Within DFT-LDA, monoclinic Ga$_{3}$In$_{3}$As$_{5}$Sb (Cm) (+0.75% uniaxial strain along [010]) is found to have an average volume per atom of 26 Å3/atom.
Within DFT (PBE), trigonal PbSiGe$_{2}$ (P3m1) (+3.6% shear strain between [11-20] and [1-100]) is found to have an average band velocity magnitude at E$_{F}$ of 3.736 10⁵ m/s, a strain energy of 3.014 meV per atom and a stress in shear of 0.992 GPa.
Within r²SCANh, cubic LiInRbKCl$_{6}$ (F$\bar{4}$3m) is found to have a theoretical energy gap of 4.4 eV.
Within DFT (PBE), MgCd2ZnTe4 (Cm) is found to have an a of 15.19 Å, a length of lattice vector b of 4.582 Å, a lattice parameter c of 7.951 Å, a density ρ of 5.026 g/cm³, an average nearest-neighbor distance ⟨d$_{NN}$⟩ of 2.762 Å and a lattice angle β of the conventional cell of 99.97 degrees.
GePb3C3Sn (Pmm2) (-1.5% uniaxial strain along [100]) was studied in LAK, where its N(E) within ~0.2 eV of E$_{F}$ equals 0.161 states/eV per atom.
trigonal ordered GaTe$_{0.25}$Se$_{0.5}$S$_{0.25}$ (P3m1) was studied in DFT-LDA, where its B$_{0}$ equals 32 GPa.
Within PBE+D3(BJ), orthorhombic AlGaS$_{3}$ (Pmn2$_{1}$) is found to have an electron effective mass of 0.31 m_e.
Within DFT (PBEsol), HfZrTi2Si4 (Pmmm) (at 20 GPa) is found to have a N(E) within ~0.2 eV of E$_{F}$ of 0.493 states/eV per atom.
orthorhombic TiHf$_{2}$SiO$_{8}$ (Cmm2) (+2% biaxial strain in the (100) plane) was studied in PET-OMat-S (machine-learned potential), where its strain energy equals 14.73 meV per atom and its mean in-plane stress σ$_{∥}$ (positive = tensile) equals 10.13 GPa.
Within rSCAN, hexagonal Ag$_{5}$La (P6/mmm) is found to have a theoretical energy gap of 0.0 eV.
trigonal AlSc$_{2}$Y$_{3}$N$_{6}$ (P3m1) (+1.2% uniaxial strain along [11-20]) was studied in PET-OMat-S (machine-learned potential), where its strain energy equals 1.342 meV per atom and its uniaxial normal stress (compression negative) equals 2.857 GPa.
paraelectric TaLiO$_{3}$ was studied in DFT-LDA (remark: doubtful), where its E$_{form}$ equals -3.1 eV atom⁻¹. Experiment gives TaLiO3 (rhombohedral, R3c) a formation enthalpy of -1416 kJ/mol (powder, 298 K, oxide melt solution calorimetry with thermochemical cycle).
Within DFT (r2SCAN), trigonal SnHfS$_{4}$ (P3m1) (+2% biaxial strain in the (0001) plane, other dimensions held) is found to have a theoretical minimum direct band gap of 2.019 eV.
monoclinic ordered W$_{0.25}$Mo$_{0.75}$S$_{1.25}$Se$_{0.75}$ (Pm) (+4.5% shear strain between [010] and [001]) was studied in PBE+D3(BJ), where its theoretical minimum direct band gap equals 1.177 eV.
Na6SbBi (P-6m2) was studied in DFT (PBE) (remark: without LO-TO splitting), where its highest optical phonon frequency at Γ equals 188 cm⁻¹.
trigonal Zn$_{5}$CaO$_{6}$ (P31m) was studied in DFT (PBE), where its E$_{form}$ equals -1.7 eV atom⁻¹.
rhombohedral Ga$_{6}$N$_{5}$As (R32) (at 4.5 GPa) was studied in HSE06@PBE, where its theoretical minimum direct band gap equals 1.179 eV.
Within DFT (r2SCAN), tetragonal Sn$_{2}$GePb (P$\bar{4}$m2) is found to have a N(E) within ~0.2 eV of E$_{F}$ of 0.109 states/eV per atom.
rhombohedral CrBr$_{3}$ (-1% uniaxial strain along [1-100]) was studied in rev-vdW-DF2, where its magnetic moment equals 0.8 μB/atom. When unstrained CrBr3 (BiI3 type, R-3) is measured, the saturation moment per atom is 0.75 μB (saturation magnetization, easy axis c).
Within PET-MAD-S 1.6+D3(BJ) (machine-learned potential), rhombohedral Bi$_{6}$PbTe$_{10}$ (R$\bar{3}$m) (-2.25% biaxial strain in the (0001) plane) is found to have a strain energy of 5.834 meV per atom and a mean in-plane stress σ$_{∥}$ (positive = tensile) of -1.226 GPa.
orthorhombic PbTiSrBaO$_{6}$ (Pmm2) was studied in DFT (PBEsol), where its theoretical energy gap equals 1.2 eV.
Si3C5 (P-43m) (-2.25% biaxial strain in the (001) plane) was studied in SevenNet-l3i5 (machine-learned potential), where its strain energy equals 12.12 meV per atom and its mean in-plane stress σ$_{∥}$ (positive = tensile) equals -9.319 GPa.
Ga4Al2P5As (Cm) (-1% biaxial strain in the (001) plane) was studied in PET-MAD-S 1.6 (machine-learned potential), where its strain energy equals 2.114 meV per atom and its mean in-plane stress σ$_{∥}$ (positive = tensile) equals -1.600 GPa.
Within AM05+U, Sr3Ru2O7 (I4/mmm) is found to have a N(E) within ~0.4 eV of E$_{F}$ of 0.471 states/eV per atom, a DOS spin polarization near E$_{F}$ of -15.69 % and a largest local magnetic moment (spin contribution) of 1.284 Bohr magnetons.